Calculated properties

trigonal Hg2Be9Te9 [P3m1] was studied in HSE, where its calculated min. direct gap equals 2.30 eV.
Within r²SCAN, triclinic Ga2Al3SI9 [P1] is found to have a calculated band gap of 3.71 eV.
monoclinic MnCd2In4Sn2 [C2/m] was studied in r²SCAN, where its mean atomic volume equals 25.5 Å^3/atom.
Within r²SCAN, BaSF [P4/nmm] is found to have a mean atomic volume of 24.5 Å^3/atom. As measured, BaSF (C2/m) has a volume of 22.68 Å³/atom (293 K, diffraction).
Within r²SCAN, GaAl3P4 [P-43m] is found to have a r2SCAN λep at a hole doping of 0.1 h⁺/atom of 0.37, an Allen–Dynes log-average phonon frequency (0.1 holes/atom, r2SCAN) of 23.3 meV, a superconducting Tc from an anisotropic r2SCAN calculation at a hole concentration of 0.1 per atom of 0.5 K and a r2SCAN superconducting transition temperature at a doping of 0.1 holes per atom of 0.5 K.
tetragonal MgIn4N5 [I-4] was studied in r2SCAN+rVV10, where its D_calc equals 6.13 g/cm3, its energy above the lowest-energy combination of other phases equals 157 meV atom⁻¹, its E_coh per atom equals 3.76 eV/atom and its total DOS at the Fermi energy equals 0.43 per eV per atom.
monoclinic Na2InAlSn4 [P2_1] was studied in r2SCANh, where its mean atomic volume equals 28.4 Å^3/atom.
a (103)-oriented orthorhombic ThCu5Sn surface [Pnma] was studied in r2SCAN+rVV10, where its WF equals 3.92 eV.
orthorhombic Zr3SeS5 [Pmn2_1] was studied in r2SCAN+rVV10, where its mean atomic volume equals 23.3 Å^3/atom.
TiReC2 [P63/mmc] was studied in r²SCAN, where its net magnetization equals 0.00 μ_B/atom.
Within r²SCAN, trigonal Al3Ti4N7 [P3m1] is found to have a net magnetization of 0.00 μ_B/atom.
Within r2SCAN+rVV10, CdZnSb2 [Pca21] (temperature: 300) is found to have a c-axis phonon thermal conductivity κph at T = 300 K (Boltzmann transport equation, r²SCAN meta-GGA) of 1.42 W/(m K).
Within r2SCAN+U, Ca2FeOsO6 [P21/c] is found to have a mean atomic volume of 11.5 Å^3/atom.
Within r²SCAN, orthorhombic Mn2CoSn [Imm2] is found to have a formation enthalpy of -0.03 eV/atom.
Within r²SCAN, rhombohedral La2GeS [R-3m] is found to have a mean atomic volume of 28.7 Å^3/atom.
Within HSE, monoclinic Pb3BiAuS5 [Cm] is found to have a calculated min. direct gap of 1.27 eV.
tetragonal MgGa [P4_2/mnm] was studied in r2SCAN, from the optical spectrum, where its free-carrier plasma energy equals 4.52 eV.
Ho6ReO12 [P21/c] was studied in HSE (remark: 4f levels left out), where its calculated min. direct gap equals 2.20 eV.
anatase HfO2 [I41/amd] was studied in G0W0 from r2SCAN, where its hole mass mh at the G_0W_0 level (min. over directions) equals 1.61 m_e and its G0W0 hole effective mass along the heaviest direction equals 2.12 m_e.
monoclinic Zr5TiN6 [C2/m] was studied in r²SCAN, where its net magnetization equals 0.00 μ_B/atom.
Within HSE, hexagonal RbNbS2 [P6_3/mmc] is found to have a calculated min. direct gap of 1.46 eV.
orthorhombic TiWGe2Si2 [F222] was studied in Meep, on r2SCAN, where its ER of the wire-grid polarizer (WGP) at 365 nm equals 52.8 dB and its wire-grid transmission for the passed polarisation at 365 nm equals 60 %.
cubic CdTe3 [Im-3m] was studied in r2SCAN+rVV10, where its bulk modulus B equals 56 GPa.
Within r2SCAN+rVV10, hexagonal Ra6Pt2TlBi [P-6] is found to have a bulk modulus B of 28 GPa.